Computed values

Ti5Si3C (P63/mcm) by PBEsol -> fully quasi-harmonic average linear thermal expansivity at room temperature using the PBEsol functional 8.3 ppm/K, fraction of the positive thermal expansion canceled by negative-Grüneisen modes at room temperature (PBEsol) 0.0 %
cubic lithium thallium antimonide Li2TlSb (Fm-3m) by r2SCAN+rVV10 -> density 6.57 g/cm³, E_compound − E_competing phases 33 meV/atom, E_coh 2.56 eV atom⁻¹
Tl3BiTe3 (R3c) by r2SCAN+rVV10 -> density 8.44 g/cm³, E_compound − E_competing phases 21 meV/atom, E_coh 2.78 eV atom⁻¹
cubic Sc3BBi (Pm-3m) by r2SCAN -> magnetic moment per atom 0.00 μ_B/atom
orthorhombic Zr3Sn intermetallic (Cmcm) by PBEsol, at 300 K with vibrations -> vibrationally corrected PBEsol equilibrium volume at room temperature 21.71 Å3/atom; vs expt.: Zr3Sn (Pm-3n): volume = 22.31 Å³/atom (diffraction)
orthorhombic lutetium scandium rhodium carbide LuSc2RhC4 (Immm) by r2SCAN -> density 7.17 g/cm³, E_compound − E_competing phases 34 meV/atom, E_coh 6.60 eV atom⁻¹, N(EF) 0.35 per eV per atom
rhombohedral Sb2TeI2O15 (R3c) by r2SCAN+rVV10 -> volume per atom 11.4 Å3/atom
orthorhombic vanadium technetium ruthenium silicide V2Tc2RuSi (Cmmm) by PBEsol -> volume per atom 13.0 Å3/atom
hexagonal platinum hydride Pt2H (P-6m2) by r2SCAN+rVV10 -> volume per atom 12.2 Å3/atom
monoclinic RaTeI (P21/c) by r2SCAN+rVV10 -> theoretical Kane parameter Ep for the transition across the lowest direct bandgap 5.40 eV
orthorhombic zirconium copper hydride ZrCuH3 (Cmcm) by r2SCAN -> volume per atom 8.2 Å3/atom
hexagonal thorium monotelluride (P-6m2) by r2SCAN+rVV10 -> photon-energy span of the optically clear window above the lowest-lying plasmon mode 0.00 eV, width of the energy window where the principal components of Re ε differ in sign 0.00 eV, C* 32, lightness in CIE L*a*b* colour space 65, colour coordinate a* 24, b* value 22
Tl2Sr2CuO6 (I4/mmm) by r2SCAN -> formation energy -1.63 eV atom⁻¹
orthorhombic KTaOF4 (Immm) by r2SCAN -> electronic contribution to the dielectric constant 2.26, lowest optical phonon frequency -83 1/cm, highest optical phonon frequency for q → 0 including the nonanalytic term 827 1/cm, refractive index for light polarised along the slowest principal axis 1.69, largest principal component of the Born dynamical charge on tantalum 9.62 e
LiBa2CuP2 (Pnma) by HSE06 -> theoretical min. direct gap 0.92 eV
rhombohedral barium mercury oxide Ba2HgO3 (R-3m) by r2SCAN+rVV10 -> lowest optical phonon frequency 50 1/cm, highest optical phonon frequency for q → 0 including the nonanalytic term 718 1/cm, summed width of the hyperbolic frequency windows 228 1/cm
cubic ReBe3 intermetallic (Pm-3m) by r2SCAN -> magnetic moment per atom 0.00 μ_B/atom
orthorhombic bismuth telluride chloride (Pnma) by r2SCAN+rVV10 -> density 6.71 g/cm³, E_coh 2.82 eV atom⁻¹
orthorhombic Ag2BrCl (Amm2) by vdW-DF-cx -> volume per atom 22.0 Å3/atom
orthorhombic lithium barium chloride LiBaCl3 (Imma) by PBE0 -> formation energy -2.42 eV atom⁻¹
NdGaSb2 (I-42d) by PBEsol, Reuss's bound at 300 K -> PBEsol Reuss bulk modulus KR at room temperature 63.5 GPa
tetragonal LiBCl4 (I-4) by PBEsol -> theoretical E_gap 6.09 eV
rhombohedral Ca2GaSiC6 (R3m) by r2SCAN, for the best-conducting or the mean polarisation -> first plasmon energy Ep (best-conducting or mean polarisation) 8.79 eV
tetragonal copper thiophosphate (I-42m) by r2SCAN (remark: without LO-TO splitting) -> top zone-centre optical mode 464 1/cm; vs expt.: Cu3PS4 (Pmn21): highest zone-centre phonon = 539 cm⁻¹ (298 K, A' mode, IR and Raman)